{"formula": "W5Mo3", "sg": "P2", "case": "+3.38% shear strain between [001] and [010]", "xc": "LAK", "computed band gap [eV]": 0.00}
{"formula": "triclinic Na₃LiFe₄O₈", "sg": "P1, no. 1", "xc": "HSE06", "computed band gap [eV]": 4.59}
{"formula": "B2 nickel monoaluminide", "sg": "Pm3̄m, no. 221", "case": "under uniaxial strain of +2% in the [110] direction", "xc": "PBEsol", "computed band gap [eV]": 0.00, "measured": "unstrained NiAl (CsCl structure, Pm-3m): band gap 0 eV (metallic, no gap)"}
{"formula": "tetragonal IrCo₂CuAl₂", "sg": "P4̄m2, no. 115", "xc": "PBEsol", "remark": "not the ground state", "computed band gap [eV]": 0.00}
{"formula": "tetragonal Ge₂Si", "sg": "I4̄m2, no. 119", "case": "(001) biaxial strain, ε∥ = +2%, ε⊥ = 0", "xc": "GLLB-SC", "computed band gap [eV]": 0.64}
{"formula": "trigonal Ga₃PAs₂", "sg": "P3m1, no. 156", "xc": "HSEsol", "computed band gap [eV]": 1.29}
{"formula": "hexagonal YLiSi", "sg": "P6̄2m, no. 189", "xc": "LDA", "computed band gap [eV]": 0.00}
{"formula": "orthorhombic TaVRe", "sg": "Imma, no. 74", "case": "under uniaxial strain of +2% in the [001] direction", "xc": "PBE", "computed band gap [eV]": 0.00}
{"formula": "monoclinic Nb₃Pt₃SnGeSi₂", "sg": "Pm, no. 6", "case": "cell parameters taken from Nb₃Co₃SnGeSi₂", "xc": "PBEsol", "computed band gap [eV]": 0.00}
{"formula": "monoclinic PbGe₂SiO₈", "sg": "C2, no. 5", "case": "cell parameters taken from SnGe₂SiO₈", "xc": "HSE06@PBE", "computed band gap [eV]": 3.23}
{"formula": "Y3In2Al2GaN8", "sg": "Cm", "case": "-1.2% uniaxial strain along [100]", "xc": "PBEsol", "computed band gap [eV]": 1.28}
{"formula": "orthorhombic PtSi", "sg": "Pnma", "case": "+1% biaxial strain in the (001) plane", "xc": "PBE", "computed band gap [eV]": 0.00, "measured": "unstrained PtSi (B31, Pnma): band gap 0 eV (a metal, no gap)"}
{"formula": "hexagonal CuIn₂GeO₆", "sg": "P6̄m2, no. 187", "case": "(0001) biaxial strain, ε∥ = +2.4%, ε⊥ = 0", "xc": "r2SCAN", "computed band gap [eV]": 0.00}
{"formula": "arsenic trisulfide", "case": "two-dimensional (2D) nanosheet", "xc": "HSE06@PBE", "computed band gap [eV]": 3.14}
{"formula": "orthorhombic HfZr₂TiN₄", "sg": "Cccm, no. 66", "xc": "LDA", "computed band gap [eV]": 0.00}
{"formula": "anduoite (ruthenium diarsenide)", "case": "(001) in-plane biaxial strain of +3%", "xc": "HSE06@PBE", "remark": "doubtful: the k-points may have missed a band edge, or a crossing of bands", "computed band gap [eV]": 1.06, "measured": "unstrained RuAs2 (Pnnm): band gap 0.69 eV (powder, temperature-dependent resistivity)"}
{"formula": "rhombohedral Cd₂SnGeO₆", "sg": "R3, no. 146", "case": "under an applied pressure of 4 GPa", "xc": "PBEsol", "computed band gap [eV]": 1.42}
{"formula": "trigonal Na₂PdC₂", "sg": "P3̄m1, no. 164", "case": "under an applied pressure of 2.5 GPa", "xc": "rSCAN", "computed band gap [eV]": 0.95, "measured": "Na2PdC2 (P-3m1) at ambient pressure: smallest direct gap 2.09 eV (powder, diffuse reflectance)"}
{"formula": "gallium nitride", "xc": "PBE0@PBE", "computed band gap [eV]": 4.07, "measured": "band gap 3.39 eV (2H, direct)"}
{"formula": "Sn3Si2GeSe12", "sg": "P2", "case": "at 2.5 GPa", "xc": "HSE06@PBE", "computed band gap [eV]": 1.43}
{"formula": "Sn2S3Se", "case": "sheet", "xc": "r2SCAN", "computed band gap [eV]": 1.46}
{"formula": "trigonal Ni₂Au₂In₃Sn₃", "sg": "P3m1, no. 156", "case": "(101̄0) biaxial strain, ε∥ = +1.6%, ε⊥ = 0", "xc": "PBE", "computed band gap [eV]": 0.00}
{"formula": "cubic lead scandium tantalate", "sg": "Fm3̄m, no. 225", "xc": "PBE", "computed band gap [eV]": 2.59}
{"formula": "monoclinic Ga₃AlO₆", "sg": "Cm, no. 8", "xc": "PBEsol", "computed band gap [eV]": 2.64, "measured": "Al0.5Ga1.5O3 (alloy, monoclinic beta, C2/m): band gap 5.15 eV (film, XPS energy loss onset)"}